Crystal & Symmetry & System & observed & Functional & Remark & Result \\
\hline
NbRhNi & I4mm & - & - & DFT-PBEsol & - & calculated band gap 0.0 eV \\
TiNi6In & #123 & at the lattice parameters of VNi6In & - & DFT-PBEsol & - & resistivity from phonons at 300 K (in the basal plane) 14.64 μΩ cm; resistivity from phonons at 300 K (along c) 20.13 μΩ cm; electron-phonon coupling constant λ 0.104; electrons' mean free path at 300 K 13.50 nm \\
Cs2ZnCl4F & #123 & - & - & DFT-PBEsol & - & density of states within about 0.4 eV of the Fermi level 1.453 states/eV per atom; elastic constant C11 7.87 GPa; elastic constant C12 15.38 GPa; elastic constant C13 16.29 GPa; elastic constant C33 33.98 GPa; elastic constant C44 15.74 GPa \\
ScTiS & #129 & - & - & SevenNet-0 (machine-learned potential) & - & shear modulus (Hill average) 28.78 GPa; Young's modulus (Hill average) 77.15 GPa; elastic constant C11 119.4 GPa; elastic constant C12 87.49 GPa; elastic constant C13 41.50 GPa; elastic constant C33 146.6 GPa \\
Mg4ZnS3Se2 & #160 & - & - & DFT-PBEsol & - & elastic constant C13 37.34 GPa; elastic constant C33 94.50 GPa; elastic constant C44 15.16 GPa; Poisson's ratio (Hill average) 0.351; longitudinal speed of sound in a polycrystal 5.225 km/s; transverse speed of sound in a polycrystal 2.504 km/s \\
Cs2WO2S2 & #15 & -0.75% (001) biaxial strain & - & DFT-PBEsol & without LO-TO splitting & highest zone-center phonon frequency 887 cm-1 \\
silver aluminum diselenide & #156 & +1.5% uniaxial deformation along [1-100] & - & PBE0 & without LO-TO splitting & highest zone-center phonon frequency 366 cm-1 \\
PdCu2 & #12 & pressurized to 8 GPa & - & DFT-HSE06 & - & density of states within about 0.2 eV of the Fermi level 0.206 states/eV per atom \\
CdZnSi2SbP3 & P1 & - & - & DFT-PBEsol & - & bulk modulus 76 GPa \\
SrSb2Sc2O7 & #155 & - & - & DFT-r2SCAN & doubtful: two programs disagree under PBEsol & birefringence (extraordinary less ordinary index) -0.115 \\
silicon monophosphide & #164 & - & SiP (Cmc21): band gap 1.71 eV & revM06 & - & calculated band gap 2.2 eV \\
RbAsCl2F2 & #5 & - & - & DFT-PBEsol & - & mean electronic relative permittivity 2.467; long-wavelength refractive index (mean over directions) 1.571 \\
Sr2CdO3 & I4/mmm & - & - & SevenNet-l3i5+D3(BJ) (machine-learned potential) & - & shear modulus (Hill average) 52.94 GPa; Young's modulus (Hill average) 132.6 GPa; elastic constant C11 149.8 GPa; elastic constant C12 62.63 GPa; elastic constant C13 48.83 GPa; elastic constant C33 184.2 GPa \\
InGaNAs & Pmc21 & - & - & DFT-PBEsol & - & shear modulus (Hill average) 41.59 GPa; Young's modulus (Hill average) 109.0 GPa; Poisson's ratio (Hill average) 0.310; Vickers hardness (empirical estimate) 6.280 GPa; longitudinal speed of sound in a polycrystal 4.968 km/s; transverse speed of sound in a polycrystal 2.607 km/s \\
GaB2N2P & I-4m2 & -1% biaxial strain in the (110) plane & - & DD-r2SCANH & - & calculated smallest direct gap 1.997 eV \\
ZnHgTi2O6 & #146 & ε = +2.4% along [0001], all other strain components zero & - & SCAN+rVV10 & - & calculated band gap 2.7 eV \\
Hf3InN & Pm-3m & - & - & PET-OMat-S (machine-learned potential) & - & lowest optical phonon at the zone centre (negative if imaginary) 99.19 cm⁻¹ \\
Rb2PdCl2FBr & Amm2 & - & - & evGW@r2SCAN & - & calculated band gap 5.5 eV \\
Y2O & #70 & - & - & MS-PBEl & - & volume 20 Å³/atom \\
ZnCdGa4O8 & #12 & - & - & r2SCAN+D4 & - & calculated band gap 1.6 eV \\
L12 PtNi3 & - & - & - & DFT-PBEsol & - & density of states within about 0.2 eV of the Fermi level 1.606 states/eV per atom; mean Fermi velocity 2.583 10⁵ m/s; spin polarisation near the Fermi level -62.39 %; largest spin moment on one atom 0.709 μB \\
MgZrN2 & #166 & - & - & PBEsol on HSE06 bands + SOC & - & electron mobility at 300 K (mean over directions) 277.7 cm²/(V s); electron mobility at 300 K (in the basal plane) 282.6 cm²/(V s); electron mobility at 300 K (along c) 267.8 cm²/(V s) \\
Ta2VN3 & #38 & - & - & SevenNet-0 (machine-learned potential) & - & bulk modulus 317 GPa \\
lithium indium sulfide & #156 & - & - & SOGGA & - & shear modulus (Hill average) 14.43 GPa; Young's modulus (Hill average) 39.67 GPa; elastic constant C11 101.6 GPa; elastic constant C12 42.20 GPa; elastic constant C13 27.11 GPa \\